Calculated properties

isotropic Eliashberg theory in r2SCAN predicts that Y2Ge (Cmcm) (spin-orbit: if heavy) has a superconducting Tc within the isotropic approximation to Eliashberg theory of 0.0 K.

isotropic Eliashberg theory in r2SCAN gives Ti3VC4 (R-3m, No. 166) (spin-orbit: if heavy) a superconducting Tc within the isotropic approximation to Eliashberg theory of 2.4 K.

isotropic Eliashberg theory in PBEsol predicts that Nb2BN (Cmcm, No. 63) has a superconducting Tc within the isotropic approximation to Eliashberg theory of 1.7 K.

isotropic Eliashberg theory in r2SCAN predicts that Er2Ir3Sn5 (Cmc2_1, No. 36) has a superconducting Tc within the isotropic approximation to Eliashberg theory of 0.2 K.

isotropic Eliashberg theory in PBEsol gives PdGe2 (Pnnm, No. 58) a superconducting Tc within the isotropic approximation to Eliashberg theory of 0.5 K.

isotropic Eliashberg theory in r2SCAN gives BaAg3Al5 (Cmcm, No. 63) a superconducting Tc within the isotropic approximation to Eliashberg theory of 0.7 K.

isotropic Eliashberg theory in r2SCAN predicts that Dy2InGe2 (P4/mbm, No. 127) has a superconducting Tc within the isotropic approximation to Eliashberg theory of 1.9 K.

isotropic Eliashberg theory in r2SCAN predicts that Y4ZnS2 (Cmcm) has a superconducting Tc within the isotropic approximation to Eliashberg theory of 1.3 K.

isotropic Eliashberg theory in r2SCAN predicts that Sc4GeS3 (I4/mmm) has a superconducting Tc within the isotropic approximation to Eliashberg theory of 0.0 K.

isotropic Eliashberg theory in r2SCAN predicts that Sc3CuGa2 (P-3m1) has a superconducting Tc within the isotropic approximation to Eliashberg theory of 0.1 K.

isotropic Eliashberg theory in r2SCAN gives In3S4 (Fd-3m, No. 227) a superconducting Tc within the isotropic approximation to Eliashberg theory of 12.4 K.

isotropic Eliashberg theory in r2SCAN gives μ-phase Ta7Ni6 a superconducting Tc within the isotropic approximation to Eliashberg theory of 0.9 K.

In experiments on Ca2InN (Cmcm), the superconducting temperature is 0.6 K (from the heat capacity's jump, on a polycrystal). isotropic Eliashberg theory in r2SCAN predicts that Ca2InN (Cmcm, No. 63) has a superconducting Tc within the isotropic approximation to Eliashberg theory of 2.9 K.

isotropic Eliashberg theory in r2SCAN predicts that Sc4Se3S (Cmmm) has a superconducting Tc within the isotropic approximation to Eliashberg theory of 1.9 K.

isotropic Eliashberg theory in r2SCAN gives Ag5Au4Sn (P-1, No. 2) a superconducting Tc within the isotropic approximation to Eliashberg theory of 0.0 K.

isotropic Eliashberg theory in r2SCAN predicts that YHf2N3 (P-3m1, No. 164) has a superconducting Tc within the isotropic approximation to Eliashberg theory of 4.4 K.